DFT results

| Formula | Symmetry | Case | Functional | Volume [Å³/atom] | expt. |
|---|---|---|---|---|---|
| Pb2SSe | R-3m | +4.5% uniaxial strain along [0001] | MACE-MPA-0 (machine-learned potential) | 29.1 | - |
| AgInSSe | Cc | - | GGA-PBEsol | 25.5 | - |
| O7ScSi2Y | C2 | ordering with C2 symmetry, 100% of pairs unlike | MACE-MPA-0 (machine-learned potential) | 12.5 | - |
| Al2AsGa2N2P | P2 | under biaxial strain of +0.5% in the (001) plane | GGA-PBE | 16.1 | - |
| Cd2SSe | I212121 | -1% biaxial strain in the (001) plane | GGA-PBEsol | 26.3 | - |
| CaCr3O12Ti4 | Im-3 | - | PBE+U | 10.8 | - |
| HfPt2Sr | Amm2 | - | vdW-DF-C09 | 21.0 | - |
| AsIn8N7 | R3 | - | GGA-PBEsol | 15.5 | - |
| FeMn | P4/nmm | under biaxial strain of +1.5% in the (001) plane | MEAM (force field) | 12.2 | - |
| MgSe (magnesium selenide) | P6_3mc | - | GGA-PBE | 26.9 | - |
| Cd3Pt3Sn2 | Pm | under biaxial strain of -3% in the (001) plane | GGA-PBEsol | 19.1 | - |
| ordered Sn0.375Si0.125Ge0.5 | Cm | -0.75% [010] uniaxial strain | GGA-PBEsol | 26.7 | - |
| t-hafnium oxide | - | 20 GPa | GGA-PBE | 10.3 | HfO2 (P21/c) at ambient pressure: volume = 11.53 Å³/atom (diffraction) |
| orthorhombic sodium tetrafluoroborate | - | - | PBE+D3(BJ) | 12.1 | volume = 12.11 Å³/atom (diffraction) |
| ordered In0.5Al0.5P | P-4m2 | +1% [110] uniaxial strain | GFN1-xTB (tight binding) | 23.8 | - |
| InSn | P63/mmc | - | GGA-PBEsol | 28.3 | - |
| GaTaO4 (gallium tantalate) | Cmc2_1 | under biaxial strain of +2% in the (010) plane | GGA-PBE | 13.2 | - |
| NbO4S2Sr2Zr | I4/m | - | AM05 | 16.5 | - |
| Ag3CuNi2Sn2 | Pm | -1% uniaxial strain along [001] | r²SCAN | 15.9 | - |
| CdHgS4Zn2 | P3m1 | ordering with P3m1 symmetry, 10% of pairs unlike | SevenNet-l3i5 (machine-learned potential) | 23.3 | - |
| NaBr (sodium bromide) | Pm-3m | - | GGA-PBE | 26.0 | NaBr (Fm-3m): volume = 26.64 Å³/atom (diffraction) |
| Al2NP | P3m1 | under biaxial strain of +2.4% in the (10-10) plane | PET-MAD-S 1.6 (machine-learned potential) | 15.4 | - |
| S8Ti2VW | Cmm2 | under biaxial strain of +3.6% in the (001) plane | GGA-PBEsol | 19.0 | - |
| Co9Ni2Pt | P4/mmm | - | PET-OMat-S (machine-learned potential) | 11.3 | - |
| VO (vanadium monoxide) | R-3m | +0.5% [0001] uniaxial strain | GGA-PBE | 9.7 | unstrained VO (Fm-3m): volume = 8.57 Å³/atom (diffraction) |
| TiVSi2 | Immm | +3% uniaxial strain along [001] | GGA-PBEsol | 13.4 | - |
| Si5Sn | P3m1 | - | GFN1-xTB (tight binding) | 23.4 | - |
| Cu2NiZn | P4/mmm | - | WC | 11.4 | volume = 12.01 Å³/atom (diffraction) |
| O8VZr3 | Pm-3m | 2 GPa | r²SCAN | 10.4 | - |
| CsCl-type AgMg | - | - | r²SCAN | 18.0 | volume = 16.85 Å³/atom (diffraction) |
| beta-tin Si | I41/amd | +4.5% uniaxial strain along [110] | SCAN | 15.3 | unstrained Si (Fd-3m): volume = 20.02 Å³/atom (diffraction) |
| F2FeO2Sb | C2/c | under biaxial strain of -1% in the (100) plane | r²SCAN | 12.9 | unstrained F2FeO2Sb (C2/c): volume = 13.15 Å³/atom (293 K, diffraction) |